Calculated properties

With PBE+D3(BJ), we obtain for the (100) surface of B2Te5 in I4/m, no. 87 (12.0 Å slab) an ionization energy of 4.97 eV.
With rSCAN, we obtain for the (100) surface of rutile TiO2 in P42/mnm (6.9 Å film) an ionization energy of 8.26 eV. Experimentally, TiO2 (P42/mnm) has an ionisation energy of 7.36 eV (single crystal, (001) face, photoelectron spectroscopy).
Calculations on the (110) surface of InSc4N5 in I4/mmm, no. 139 (4.5 Å slab) with r2SCAN yield an ionization energy of 3.81 eV.
With LDA, we obtain for the (110) surface of 3C-SiC in F-43m (7.7 Å film, hydrogen-capped) an ionization energy of 5.28 eV.
With r2SCAN, we obtain for the (100) surface of Zn4MgO5 in I-4, no. 82 (14.4 Å slab) an ionization energy of 6.18 eV.
With HSE06, we obtain for a two-dimensional crystal of tetradymite-type Sb2SeTe2 (1 monolayer) an ionization energy of 5.12 eV.
With r2SCAN, we obtain for the (010) surface of Ge5Si in Imm2, no. 44 (H-terminated 18.1 Å slab) an ionization energy of 4.41 eV.
With HSE06, we obtain for a two-dimensional crystal of antimony tritelluride in R-3m, no. 166 (2-layer slab) an ionization energy of 4.83 eV.
With HSE06@PBE, we obtain for the (100) surface of theta-aluminium oxide (11.5 Å slab) an ionization energy of 8.29 eV.
With PBE+D3(BJ), we obtain for a two-dimensional crystal of Ge5SiAsP5 in Cm, no. 8 (1 monolayer) (remark: doubtful) an ionization energy of 5.63 eV.
Calculations on the (110) surface of Rb2ClBr in P4/mmm (5.8 Å film) with r2SCAN yield an ionization energy of 5.71 eV.
Calculations on the (110) surface of cubic gallium(III) phosphide (7.8 Å slab) with PBE yield an ionization energy of 5.38 eV. As measured, it has an ionisation energy of 6.01 eV ((110) face).